orthorhombic Sn2Au (space group Pnnm), +3% equibiaxial strain in (010); HSE06 hybrid DFT; V/N: 26 Å³ per atom [experiment: unstrained Sn2Au (Pbca): volume = 23.88 Å³/atom (diffraction)]
IrOI2 (space group Immm); rVV10 (remark: without LO-TO splitting); highest optical phonon frequency at Γ: 758 cm⁻¹
tetragonal CuCaO2 (space group P4/mmm), -0.75% uniaxial deformation along [110]; PET-MAD-S 1.6 (machine-learned potential); strain-induced change in total energy: 0.704 meV/atom; σ_uniaxial (tensile > 0): -2.572 GPa
hexagonal TlY2CsSe4 (space group P-6m2); HSE06 hybrid DFT (remark: without LO-TO splitting); highest optical phonon frequency at Γ: 230 cm⁻¹
monoclinic PtBr2 (space group P21/c); DFT (PBEsol); static ε_r: 8
tetragonal NbTi2Si2 (space group P4/mbm); WC; DOS within ~0.2 eV of E_F: 0.472 states/eV per atom
tetragonal Pt4Ti3 (space group I4/mmm), +1.6% uniaxial deformation along [100]; DFT (PBEsol); DOS within ~0.2 eV of E_F: 0.799 states/eV per atom; strain-induced change in total energy: 0.689 meV/atom; σ_uniaxial (tensile > 0): 0.896 GPa
monoclinic Al4Sc3YGe4 (space group Cm); r2SCAN meta-GGA; ΔH_f: -0.7 eV atom⁻¹
Hf5TiS6 (space group P-62m); PET-OMAD-S (machine-learned potential); V/N: 16 Å³ per atom
monoclinic SiCO2Cl (space group C2/m); DFT (PBEsol) (remark: doubtful); conduction-band effective mass: 7.31 mₑ
Cu2HfAs2 (space group P-3m1); SG4; V/N: 17 Å³ per atom
trigonal Sn3Ge2S10 (space group P-3m1), keeping the Sn3Ge2Se10 lattice; DFT-LDA; DOS within ~0.4 eV of E_F: 0.223 states/eV per atom